Computed values

Cu₂CoAl (No. 156) | DFT-PBE (remark: doubtful) | magnetic moment per atom: 0.26 μ_B/atom
Fe₅Co₃Mn₂ (No. 123) | DFT (r2SCAN) | magnetic moment per atom: 2.05 μ_B/atom
SrFe₂ZrO₆ (No. 123) | DFT (r2SCAN) | magnetic moment per atom: 0.59 μ_B/atom
FeNiB (No. 8) | DFT-PBEsol | magnetic moment per atom: 0.71 μ_B/atom
V₂CN (No. 164), +2% uniaxial strain along [0001], other dimensions held | DFT-PBEsol | magnetic moment per atom: 0.07 μ_B/atom
MnCoBi (No. 62) | DFT-PBEsol | magnetic moment per atom: 1.46 μ_B/atom
Na₂H₄NiSe₂O₁₀ (No. 2), +2% biaxial strain in the (100) plane | DFT-PBE | magnetic moment per atom: 0.11 μ_B/atom
PbSrCrBiSe₆ (No. 216) | AM05 | magnetic moment per atom: 0.24 μ_B/atom
CrSe2 (P-3m1), +3% uniaxial strain along [11-20] | HSEsol | magnetic moment per atom: 0.82 μ_B/atom
Sr3CaCo2O6 (Cm) | PBE+U | magnetic moment per atom: 0.00 μ_B/atom
Mn3SnO (P-4m2) | LAK | magnetic moment per atom: 0.00 μ_B/atom
Ni₃Ag₂Cu₃Pd₄ (No. 156) | DFT-PBEsol | magnetic moment per atom: 0.20 μ_B/atom
InCr₃Ga₂O₉ (No. 63) | PBE+U | magnetic moment per atom: 0.60 μ_B/atom
FeNi (No. 123), on the lattice of FePt | DFT-PBEsol | magnetic moment per atom: 1.75 μ_B/atom; vs experiment: unstrained FeNi (alloy, Fm-3m): saturation moment per atom 1.64 μB (magnetic induction)
Ba₂Mn₃As₄ (No. 23) | DFT-PBE | magnetic moment per atom: 0.12 μ_B/atom
La₂NiSnO₆ (No. 14), +1% biaxial strain in the (001) plane | r²SCANh | magnetic moment per atom: 0.20 μ_B/atom
Ni₂CoPd (No. 187) | rSCAN | magnetic moment per atom: 0.92 μ_B/atom
Eu₂CrMnSb₄ (No. 44) | DFT (r2SCAN) (remark: doubtful) | magnetic moment per atom: 0.06 μ_B/atom
Co₂AgAl (No. 187) | SCAN | magnetic moment per atom: 0.76 μ_B/atom
TiCoAl₂ (No. 139) | DFT-PBE | magnetic moment per atom: 0.33 μ_B/atom
La3Ni2Ga9 (Immm) | DFT-PBE | magnetic moment per atom: 0.00 μ_B/atom
CuH₄CoO₄ (No. 2) | optB86b-vdW | magnetic moment per atom: 0.40 μ_B/atom
Ca₃Ni₂Ga₇ (No. 166) | DFT-PBE | magnetic moment per atom: 0.00 μ_B/atom
CdCl2-type nickelous iodide (No. 166) | rev-vdW-DF2 (remark: not the ground state) | magnetic moment per atom: 0.65 μ_B/atom
titanium(III) bromide (TiBr₃), atomically thin sheet, -1.5% biaxial strain in its plane | hybrid DFT (HSE06) | magnetic moment per atom: 0.25 μ_B/atom
SrCo2P2 (I4/mmm) | vdW-DF-C09 | magnetic moment per atom: 0.13 μ_B/atom
IrNi2Cu2 (I4/mmm) | DFT-PBEsol | magnetic moment per atom: 0.24 μ_B/atom
siderite (FeCO3) (R-3c) | DFT-PBE (remark: not the ground state) | magnetic moment per atom: 0.00 μ_B/atom
MnGa₂PbO₆ (No. 148), at 3 GPa | DFT-PBEsol | magnetic moment per atom: 0.30 μ_B/atom
VFeP₂S₆ (No. 5), at 3 GPa | DFT (r2SCAN) | magnetic moment per atom: 0.10 μ_B/atom
CaBi2V2O9 (Aea2) | PBE+U | magnetic moment per atom: 0.00 μ_B/atom
Co₂HfWO₈ (No. 38) | DFT-PBE (remark: not the ground state) | magnetic moment per atom: 0.67 μ_B/atom